Al2ScGaO6 [R3, No. 146], -2.25% (0001) biaxial strain / PET-MAD-S 1.6+D3(BJ) (machine-learned potential) / energy relative to the unstrained cell: 15.52 meV/atom / mean in-plane stress, positive in tension: -11.99 GPa
ordered GeS0.5Se1.5 [C2, No. 5], +2.4% equibiaxial strain in (001), other strain components zero / SevenNet-0 (machine-learned potential) / energy relative to the unstrained cell: 3.771 meV/atom / mean in-plane stress, positive in tension: 0.829 GPa
ordered CuIn0.5Al0.5O2 [P-3m1, No. 164], -1.5% (10-10) biaxial strain / PBE+D3+SOC / calculated band gap: 0.89 eV
RhMn3N [Pm-3m, No. 221], P = 12 GPa / PBE+rVV10L / volume: 10.1 Å³/atom
AgYSTe [Pmm2, No. 25] / GW (G0W0@PBEsol) / calculated smallest direct gap: 1.302 eV
CuAl [P-6m2, No. 187], under uniaxial strain of +2% in the [1-100] direction, other dimensions fixed / EAM (force field) / energy relative to the unstrained cell: 3.412 meV/atom / uniaxial stress, positive in tension: 4.024 GPa
AlCoTi2 [P4/mmm, No. 123] / EAM (force field) (remark: doubtful: it relaxed to a cell whose proportions differ from the given one's by over 8%; without LO-TO splitting) / highest zone-center phonon: 327 cm-1
In2ZnP2I2 [R3m, No. 160], lattice parameters set to ZnIn2P2Br2 values / rev-vdW-DF2 / density of states within about 0.4 eV of the Fermi level: 0.314 states/eV per atom
demicheleite-(Cl) (bismuth sulfide chloride) / CHGNet 0.3.0+D3(BJ) (machine-learned potential) (remark: doubtful: it relaxed to a cell whose proportions differ from the given one's by over 8%) / volume: 23.6 Å³/atom [measured: volume 25.33 Å³/atom (diffraction)]
BaPbO3 [Imma], +1% uniaxial strain along [100] / HSE06@PBE / calculated smallest direct gap: 0.481 eV
MgYGaSnN4 [Pm] / PET-OMat-S (machine-learned potential) (remark: without LO-TO splitting) / highest zone-center phonon: 619 cm-1
SnCuNi2 [F-43m, No. 216], P = 1.5 GPa / DFT-r2SCAN / density of states within about 0.2 eV of the Fermi level: 0.514 states/eV per atom / mean Fermi velocity: 6.623 10⁵ m/s
Sn2In4Au3 [P-3m1, No. 164], uniaxial strain ε = +1.5% along [0001] / PET-OMat-S (machine-learned potential) / volume: 25.4 Å³/atom
KCr3O8 [C2/m], -2% uniaxial strain along [001] / DFT-PBEsol / lattice constant a: 8.642 Å / lattice constant b: 5.438 Å / lattice constant c: 7.466 Å / density: 3.066 g/cm³ / mean distance to the nearest neighbour: 1.756 Å / shortest distance from Cr to its first shell of neighbours: 1.606 Å [measured: KCr3O8 (C2/m): a = 8.572, b = 5.463, c = 7.623 Å (X-ray powder diffraction, on the paper's own axes)]
ZrO2 [Pbcn] / SevenNet-l3i5 (machine-learned potential) / formation energy: -3.31 eV/atom [measured: ZrO2 (monoclinic, P21/c): formation enthalpy -1094.3 kJ/mol (298 K)]
ordered SrHf0.5Ti0.5O3 [I4/m, No. 87] / DFT-r2SCAN (remark: doubtful) / hole mass (harmonic mean over directions): 1.798 m_e